First-principles data

KGdSeS [P2/m] was studied in DFT (PBEsol), where its average distance between K and its 6 nearest neighbours equals 3.230 Å.
AgCu2I2Br2 [Cmm2, No. 35] (1 + 1 superlattice) was studied in HSE06 hybrid DFT (remark: doubtful: the average over energy may be far from the value at the Fermi level itself, and can even change the other way), where its near-Fermi-level density of states (DOS, window half-width ≈ 0.4 eV) equals 0.556 states/eV per atom.
Within WC, Li2MnBr2Cl2 [Cmmm, No. 65] (1 + 1 superlattice) (remark: doubtful) is found to have a hole effective mass m_h* harmonically averaged over directions of 1.521 m_0.
Within r2SCAN meta-GGA, FrKAgAuTe2 [P-3m1, No. 164] (2 + 2 superlattice) is found to have a bulk modulus K of 28 GPa.
Experiment gives LiTaO3 (R3c) a formation enthalpy of -1416 kJ/mol, or -2.935 eV/atom (rhombohedral, powder, 298 K, oxide melt solution calorimetry with thermochemical cycle). Within WC, LiNbO3-type lithium metatantalate (remark: doubtful: it includes the strain energy of another functional's geometry) is found to have a formation energy from the elements of -2.84 eV atom⁻¹.
Within SCAN+rVV10, Cu3In [P63/mmc] is found to have a near-Fermi-level density of states (DOS, window half-width ≈ 0.4 eV) of 0.299 states/eV per atom.
Within DFT (PBEsol), BiInAsP [R3m, No. 160] (4 + 4 superlattice) is found to have a near-Fermi-level density of states (DOS, window half-width ≈ 0.4 eV) of 0.436 states/eV per atom.
OsRuAl4 [P21/c] (2 + 2 superlattice) was studied in r2SCAN meta-GGA, where its D_calc equals 7.950 g cm⁻³, its mean distance to the closest neighbouring atom equals 2.566 Å, its a-axis length equals 8.300 Å, its b-axis lattice constant equals 7.962 Å, its lattice constant c equals 5.047 Å and its lattice angle β of the conventional cell equals 90.02 deg.
Experimentally, Ta2C (P-3m1) has a formation enthalpy of -197.5 kJ/mol (298 K). anti-CdI2-type ditantalum carbide was studied in RPA@r2SCAN, where its formation energy from the elements equals -0.70 eV atom⁻¹.
Within DFT (PBEsol), Sr2Pt6BC [P4mm, No. 99] (1 + 1 superlattice) is found to have a cell volume per atom of 16.0 A^3/atom.
Within r2SCAN-L, Y5C [R-3m, No. 166] (remark: doubtful: it includes the strain energy of another functional's geometry) is found to have a formation energy from the elements of -0.19 eV atom⁻¹.
Within DFT (PBEsol), YbNi2As2 [I4/mmm, No. 139] is found to have a cell volume per atom of 15.5 A^3/atom.
Ti4Cu3Ni3 [Cmmm, No. 65] (1 + 1 superlattice) was studied in HSE06 hybrid DFT, where its cell volume per atom equals 13.2 A^3/atom.
Within AM05, SrNiPtGe [P2/m] (1 + 1 superlattice) (remark: doubtful: it includes the strain energy of another functional's geometry) is found to have a formation energy from the elements of -0.51 eV atom⁻¹.
Nb10CuAg [Cmmm, No. 65] (2 + 2 superlattice) was studied in r2SCAN meta-GGA, where its formation energy from the elements equals 0.10 eV atom⁻¹.
Sc2BiSb [P3m1, No. 156] (4 + 4 superlattice) was studied in r2SCAN meta-GGA, where its computed VBM–CBM gap equals 0.00 eV.
Nb2Mo5W5 [P2/c, No. 13] (2 + 2 superlattice) was studied in HSE06 hybrid DFT, where its formation energy from the elements equals -0.06 eV atom⁻¹.
Within HSE06 hybrid DFT, Ta3Nb3Zn2 [R32, No. 155] (1 + 1 superlattice) (remark: doubtful: it includes the strain energy of another functional's geometry) is found to have a formation energy from the elements of 0.05 eV atom⁻¹.
inverse Heusler Fe2CoGe was studied in RPA@PBEsol (remark: doubtful: it includes the strain energy of another functional's geometry), where its formation energy from the elements equals -0.15 eV atom⁻¹.
InGaPSb [P222_1, No. 17] was studied in HLE16, where its median ħω of optical transitions equals 3.446 eV.
MgRu2CoC [P4/mmm] was studied in BLYP, where its cell volume per atom equals 13.0 A^3/atom.
BaSr2SnO [P4/mmm, No. 123] was studied in MACE-MPA-0+D3(BJ) (machine-learned potential), where its cell volume per atom equals 28.7 A^3/atom.
CsTmO2 [R-3m, No. 166] was studied in OFR2, where its formation energy from the elements equals -2.54 eV atom⁻¹.
Within HSE06 hybrid DFT, chalcopyrite silver indium disulfide is found to have an electron effective mass of 0.16 m_0.
BaGaSnH [P3m1, No. 156] was studied in RPA@r2SCAN, where its formation energy from the elements equals -0.60 eV atom⁻¹.
Within HSE06+D3(BJ), HfZrSSe3 [Pm, No. 6] is found to have a median ħω of optical transitions of 4.408 eV.
Within DFT-LDA, TiS [P63/mmc] is found to have a near-Fermi-level density of states (DOS, window half-width ≈ 0.4 eV) of 0.545 states/eV per atom.
Within r2SCAN meta-GGA, IrCo2Ni2 [P4/m] (1 + 1 superlattice) (remark: doubtful: it includes the strain energy of another functional's geometry) is found to have a formation energy from the elements of 0.00 eV atom⁻¹.
LaNiSiN [P4/nmm, No. 129] was studied in SevenNet-0 (machine-learned potential), where its G_H equals 37.08 GPa, its modulus of elasticity (Hill average) equals 102.0 GPa, its elastic stiffness constant C11 equals 173.8 GPa, its elastic stiffness constant C12 equals 116.9 GPa, its elastic stiffness constant C13 equals 120.5 GPa and its elastic stiffness constant C33 equals 164.6 GPa.
Within WC, Hf2Nb2C2SeS [P3m1, No. 156] (2 + 2 superlattice) is found to have a near-Fermi-level density of states (DOS, window half-width ≈ 0.4 eV) of 0.356 states/eV per atom.
Within r2SCAN meta-GGA, MoPt2Pd2 [C2/m, No. 12] is found to have a near-Fermi-level density of states (DOS, window half-width ≈ 0.4 eV) of 0.773 states/eV per atom.
Cs3Ag2I [P4/mmm, No. 123] was studied in MACE-MPA-0 (machine-learned potential), where its cell volume per atom equals 47.6 A^3/atom.